| crystal | space group | case | measured | functional | remark | result |
|---|---|---|---|---|---|---|
| Mn$_{2}$Na$_{2}$O$_{7}$Si$_{2}$ | P2$_{1}$/c | - | - | r2SCAN+U | - | calculated band gap 2.91 eV |
| MgV47N24 | Cm | (021) surface | - | DFT-PBEsol | - | surface energy σ 2.94 J m⁻² |
| AgHg$_{5}$Pd$_{6}$(001) surface | P2/m | - | - | DFT-r2SCAN | on (001), with the saddle 0.08 eV below the gas | r2SCAN activation energy for H$_{2}$S dissociation from the gas phase 0.00 eV |
| half-Heusler LiPZn | - | - | band gap = 2.12 eV (95 K) | G0W0 with spin-orbit coupling | - | calculated band gap 2.07 eV |
| Ag$_{2}$GeHgSeTe$_{3}$(001) surface | Cm | - | - | r2SCAN+rVV10 | may be polar | surface energy σ 0.58 J m⁻² |
| Cu$_{3}$Se$_{4}$Si | I$\bar{4}$2m | - | - | HSE06+D3 | - | volume per atom 19.8 A^3/atom |
| Ag8Al7MoO16 | P-3m1 | - | - | r2SCANh | - | ρ$_{calc}$ 6.44 g cm⁻³; E$_{hull}$ (compound itself excluded from the hull) 106 meV atom⁻¹ |
| FHMgO | Pnma | - | - | DFT-HSE06 | - | calculated band gap 6.96 eV |